Computed values

According to AM05, FeNiB2 (Amm2) (-2% uniaxial strain parallel to [010]) has a density of states within about 0.2 eV of the Fermi level of 0.476 states/eV per atom, a mean Fermi velocity of 2.636 10⁵ m/s, a spin polarisation near the Fermi level of 3.24 % and a largest spin moment on one atom of 0.656 μB.

At the PET-OMat-S (machine-learned potential) level, Ca2TiCrO6 (P4/mmm) shows a bulk modulus of 169 GPa.

At the PBEsol level, Rb2MnTe2 (Ibam) (under +3% shear between [001] and [100]) shows a mean distance to the nearest neighbour of 3.081 Å, a shortest distance from Mn to its first shell of neighbours of 2.713 Å and a longest distance from Mn to its first shell of neighbours of 2.726 Å.

At the PBE level, PrNiIn3Sn (Cmcm) shows a formation energy of -0.4 eV per atom.

According to r2SCAN, Zr2Nb3C2N3 (R3m) (biaxial ε∥ = +1%, (11-20) plane) has a calculated band gap of 0.0 eV.

According to PBE+U, LiNiRuO4 (P21) has a net magnetic moment of 0.0 μB per atom.

According to LDA, a sheet of SrBiSe2F has a calculated band gap of 0.7 eV.

According to r2SCAN, a 2D slab of ordered Mo0.5W0.5S2 (isotropic in-plane strain of +6%) has an energy relative to the unstrained cell of 106.7 meV/atom and a mean in-plane stress, positive in tension of 8.768 N/m.

At the PBE+D3(BJ) level, ordered W0.5Mo0.5Se2 (P-6m2) (biaxial ε∥ = +1.6%, (0001) plane) shows a volume of 20 Å³ per atom.

At the PBE level, ScTaO4 (P-4m2) (remark: doubtful: it includes the strain energy of another functional's geometry) shows a formation energy of -3.1 eV per atom.

At the SevenNet-l3i5 (machine-learned potential) level, Li4Cd2PbSn (R-3m) shows a shear modulus (Hill average) of 7.25 GPa, a Young's modulus (Hill average) of 20.19 GPa, an elastic constant C11 of 47.84 GPa, an elastic constant C12 of 25.33 GPa, an elastic constant C13 of 20.97 GPa and an elastic constant C33 of 51.39 GPa.

According to PBEsol, ordered GaAs0.5P0.5 (Cm) (-2% uniaxial strain parallel to [001]) has a lattice constant a of 6.792 Å, a lattice constant b of 11.77 Å, a lattice constant c of 6.312 Å, a density of 4.845 g/cm³, a mean distance to the nearest neighbour of 2.364 Å and a shortest distance from P to its first shell of neighbours of 2.339 Å.

According to PET-MAD-S 1.6 (machine-learned potential), PbSiCSn (Cm) (under 1.5 GPa pressure) has a volume of 21 Å³ per atom.

According to r2SCAN, Rb2MnSn2O6 (C2221) has a net magnetic moment of 0.5 μB per atom.

At the PET-OMAD-S+D3(BJ) (machine-learned potential) level, cesium lead trichloride (Pnma) shows a formation energy of -1.6 eV per atom.

At the PBEsol level, PdAuSn2 (P-3m1) shows a density of states within about 0.2 eV of the Fermi level of 0.344 states/eV per atom and a mean Fermi velocity of 9.722 10⁵ m/s.

According to PBE, YSc4AlN6 (P4mm) has a density of states within about 0.4 eV of the Fermi level of 0.033 states/eV per atom.

At the AM05 level, half-Heusler ScPtSb (F-43m) (remark: without LO-TO splitting) shows a highest zone-center phonon frequency of 229 cm⁻¹.

According to LDA, titania(B) (biaxial ε∥ = -3%, (001) plane) has a lattice constant a of 11.71 Å, a lattice constant b of 3.594 Å, a lattice constant c of 6.637 Å, a density of 3.959 g/cm³, a mean distance to the nearest neighbour of 1.816 Å and a shortest distance from Ti to its first shell of neighbours of 1.756 Å. Experiment gives TiO2 (C2/m) a = 12.179, b = 3.741, c = 6.525 Å (powder, diffraction, on the paper's own axes). Experiment gives unstrained TiO2 (TiO2(B), monoclinic, C2/m) a density of 3.73 g/cm³.

At the LDA level, Cd3SeTe2 (C2/m) shows a formation energy of -0.3 eV per atom.

At the PBEsol level, a sheet of CuTe (+4.5% biaxial strain in its plane) shows a density of states within about 0.2 eV of the Fermi level of 0.400 states/eV per atom, an energy relative to the unstrained cell of 24.05 meV/atom and a mean in-plane stress, positive in tension of 2.608 N/m.

According to r2SCAN, ordered In0.5Ga0.5Te0.5Se0.5 (Ima2) has a lattice constant a of 6.521 Å, a lattice constant b of 8.401 Å, a lattice constant c of 8.361 Å, a density of 5.672 g/cm³, a mean distance to the nearest neighbour of 2.694 Å and a shortest distance from In to its first shell of neighbours of 3.260 Å.

At the PBEsol level, GaN (P63/mmc) (at 10 GPa) shows a shear modulus (Hill average) of 99.40 GPa, a Young's modulus (Hill average) of 259.4 GPa, an elastic constant C11 of 420.4 GPa, an elastic constant C12 of 238.2 GPa and an elastic constant C13 of 144.3 GPa. Measurements on GaN (P63mc) at ambient pressure find a shear modulus of 123 GPa (isotropic average of measured elastic constants) and a Young's modulus of 295 GPa (nanoindentation).

At the PBEsol level, ZnB4Ge (Pmmm) (under 9 GPa pressure) shows a volume of 9 Å³ per atom.

According to SevenNet-0 (machine-learned potential), Ni3PdIn2 (I4mm) (remark: without LO-TO splitting) has a highest zone-center phonon frequency of 208 cm⁻¹.

According to HSE06@PBE, LuBiAl2O6 (P4/mmm) (at 7.5 GPa) has a calculated smallest direct gap of 4.727 eV.

According to PBE, NaCo3B (P6/mmm) has a largest spin moment on one atom of 1.100 μB.

According to LDA, Li2SbTaO6 (R3) has a formation energy of -2.4 eV per atom.

According to r2SCAN, GeSiC (P3m1) has a formation energy of 1.2 eV per atom.

At the MS2 level, CdSnO2 (P4mm) shows a calculated band gap of 0.4 eV.

At the PET-MAD-S 1.6+D3(BJ) (machine-learned potential) level, HfGeSi4N8 (F-43m) shows a shear modulus (Hill average) of 143.8 GPa, a Young's modulus (Hill average) of 364.4 GPa, an elastic constant C11 of 377.8 GPa, an elastic constant C12 of 201.3 GPa, an elastic constant C44 of 199.6 GPa and a Poisson's ratio (Hill average) of 0.267.

At the rigid-ion Morse (force field) level, ScAl3O6 (Cm) (biaxial ε∥ = +2.4%, (100) plane) shows a volume of 10 Å³ per atom.